DFT results

| crystal | space group | case | experiment | method | remark | result |
|---|---|---|---|---|---|---|
| orthorhombic platinum monogermanide | - | - | formation enthalpy = -90.79 kJ/mol (direct synthesis calorimetry) | GGA-PBEsol | doubtful: it includes the strain energy of another functional's geometry | ΔE<sub>f</sub> -0.50 eV/atom |
| BaSr<sub>4</sub> | R-3m | neutral Sr<sub>i</sub>, Sr-rich environment, 35 atoms per supercell | - | optB88-vdW | doubtful: it includes the strain energy of another functional's geometry | E<sub>f</sub> 1.67 eV |
| GeIrNi(001) surface | P4/nmm | 18.3 Å thick film | - | GGA-PBEsol | - | vacuum work function 4.97 eV |
| silicon diphosphide | Pbam | neutral Si<sub>i</sub>, P-rich environment, 48 atoms per supercell | - | SevenNet-0+D3(BJ) (machine-learned potential) | - | E<sub>f</sub> 0.79 eV |
| Ba2OS | R-3m | (11-20) surface, 8.3 Å film | - | HSEsol | - | computed band gap 3.09 eV |
| InGa3Al4N8 | P1 | - | - | GGA-PBE | - | ρ<sub>calc</sub> 4.836 g/cm3; average nearest-neighbor distance 1.929 Å; lattice parameter a 6.116 Å; unit-cell parameter b 6.130 Å; cell parameter along the c axis 6.435 Å; Ga–neighbour distance averaged over the 4 closest atoms 1.977 Å |
| AsGaInP | R3m | - | - | DFT-LDA | - | lattice parameter a 4.035 Å; cell parameter along the c axis 19.96 Å; ρ<sub>calc</sub> 5.140 g/cm3; average nearest-neighbor distance 2.448 Å; shortest nearest-neighbor distance 2.420 Å |
| Mo<sub>2</sub>S<sub>3</sub>Se | P3m1 | neutral V<sub>S</sub> (site 2 of 3), 24-atom supercell | - | GGA-PBE | - | computed electronic gap between occupied and empty levels 0.028 eV |
| silver(I) nitrite | Imm2 | 2D sheet, 1-layer | - | rev-vdW-DF2 | - | EA 5.44 eV |
| AsIn<sub>3</sub>PSb(100) surface | Imm2 | 4.4 Å thick film | - | LAK | - | computed band gap 1.33 eV |
| AlAsPTl(010) surface | Pm | 10.4 Å thick film | - | HSE06+D3(BJ) | - | computed band gap 1.45 eV |
| In2Al5AsSb6 | P1 | Ga substituting for Al (site 4 of 5), 1 in 10 | - | r²SCAN+SOC | doubtful: it includes the strain energy of another functional's geometry | substitution energy E<sub>sub</sub> 0.10 eV |
| rhombohedral tetraaluminium tricarbide | - | P<sub>C</sub> (5-fold site), 1 of 12 replaced | - | GGA-PBE | doubtful | net magnetic moment of the simulation cell (spin only) 0.104 Bohr magnetons; largest local magnetic moment (spin contribution) 0.003 Bohr magnetons |
| Cs<sub>4</sub>F<sub>12</sub>Pb<sub>3</sub>Sn | Im-3m | - | - | GGA-PBEsol | - | ρ<sub>calc</sub> 5.704 g/cm3; average nearest-neighbor distance 2.574 Å; lattice parameter a 9.559 Å; Pb–neighbour distance averaged over the 6 closest atoms 2.402 Å; Sn–neighbour distance averaged over the 6 closest atoms 2.351 Å |
| MoSe<sub>3</sub>TeW | P3m1 | As<sub>Te</sub> (next to 3 Mo), 1 of 6 replaced | - | GGA-PBE | - | computed widest DOS gap near the Fermi level E<sub>F</sub> 0.542 eV; computed electronic gap between occupied and empty levels 0.000 eV |
| CWZr | P3m1 | - | - | SevenNet-l3i5 (machine-learned potential) | - | isotropic shear modulus μ (Hill approximation) 73.48 GPa; Hill Young's modulus E<sub>H</sub> 195.5 GPa; single-crystal elastic constant C11 282.3 GPa; single-crystal elastic constant C12 114.8 GPa; single-crystal elastic constant C13 159.5 GPa; single-crystal elastic constant C33 306.5 GPa |
| B3 silver monobromide | - | - | AgBr (Fm-3m): longitudinal speed of sound = 2.9 km/s, Debye temperature = 140 K (calorimetric, Debye fit near T = 0.3 theta) | DFT-LDA | - | polycrystalline longitudinal sound velocity 2.963 km/s; transverse acoustic velocity v<sub>T</sub> in polycrystalline form 0.799 km/s; θ<sub>D</sub> from elastic constants 89.98 K |
| InGaS2 | P-3m1 | sheet, 1 layer | - | rev-vdW-DF2 | doubtful | EA 4.77 eV |
| AgInS2 | Pna21 | - | - | DFT-LDA | doubtful: it includes the strain energy of another functional's geometry | ΔE<sub>f</sub> -0.47 eV/atom |
| LiIn2Ag | P4/mmm | - | - | GGA-PBEsol | - | volume 19.4 Å³ per atom |
| In5P4Sb | Cm | neutral P vacancy (site 1 of 4), 30-atom cell, from the pure elements | - | PET-OMat-S (machine-learned potential) | - | E<sub>f</sub> 2.19 eV |
| C<sub>4</sub>Si<sub>3</sub>Ta | P3m1 | neutral V<sub>Si</sub> (site 2 of 3), 32-atom supercell | - | GGA-PBEsol | - | average outward displacement of the defect's nearest neighbors 0.172 Å; maximum change in position of a host atom 0.197 Å |
| chalcopyrite silver selenogallate(110) surface | - | 4.2 Å thick film | - | r2SCAN meta-GGA | - | average nearest-neighbor distance 2.394 Å; film thickness measured between the outermost atomic centers 3.332 Å; shortest nearest-neighbor distance 2.336 Å |
| wurtzite InSb | P63mc | (11-20) surface, 6.8 Å film | InSb (F-43m): ionisation energy = 4.77 eV (photothreshold) | DFT-LDA | - | IP 5.11 eV |